DFT results

Task: estimate the the Hubbard-I limit (on PBEsol, with multiplets scaled to measurement) result for europium hexaboride (space group Pm-3m).
Answer: f ion's valence in the Hubbard-I limit 2

Task: estimate the the Hubbard-I limit (on PBEsol, with multiplets scaled to measurement) result for LiSmSe2 (space group P3m1).
Answer: f ion's valence in the Hubbard-I limit 3 and energy to bring an electron from the filled bands into the f shell, in the Hubbard-I limit 2.3 eV